Computed values

Q: What does SevenNet-0 (machine-learned potential) give for Sc2HfO5 (space group C2/c)?
A: The average volume per atom is 12.6 Å^3/atom.

Q: What does CHGNet 0.3.0 (machine-learned potential) give for rock-salt InP (space group Fm-3m) (+0.5% biaxial strain in the (110) plane)?
A: The average volume per atom is 21.3 Å^3/atom.
As measured, unstrained InP (F-43m) has a volume of 25.03 Å³/atom (diffraction).

Q: What does r²SCAN+D3(BJ)+SOC give for GeNbTa (space group Fmmm) (ε_[001] = -1%, uniaxial)?
A: The average volume per atom is 16.6 Å^3/atom.

Q: What does PET-OMat-S (machine-learned potential) give for AgGe2SrZn (space group I-4m2)?
A: The average volume per atom is 21.5 Å^3/atom.

Q: What does TM give for AuBaPSr (space group F-43m)?
A: The average volume per atom is 27.8 Å^3/atom.

Q: What does MACE-MPA-0 (machine-learned potential) give for Ba2OsBiO6 (space group R-3) (remark: not the ground state)?
A: The average volume per atom is 15.9 Å^3/atom.

Q: What does DFT-LDA give for CaO2 (space group C2/c) (ε_[010] = +2%, uniaxial)?
A: The average volume per atom is 11.9 Å^3/atom.

Task: estimate the r²SCAN result for HfFe5 (space group P2/m).
Answer: average volume per atom 13.0 Å^3/atom

Q: What does r²SCAN give for AlCoNiTi (space group Pmmm)?
A: The average volume per atom is 12.3 Å^3/atom.

Task: estimate the r²SCAN result for F6WZn (space group R-3).
Answer: average volume per atom 12.9 Å^3/atom

Task: estimate the PET-MAD-S 1.6 (machine-learned potential) result for Ba3NF3 (space group P21/m).
Answer: average volume per atom 23.0 Å^3/atom

Q: What does PET-OMat-S (machine-learned potential) give for Ta2Nb2VN5 (space group P-6m2)?
A: The average volume per atom is 10.6 Å^3/atom.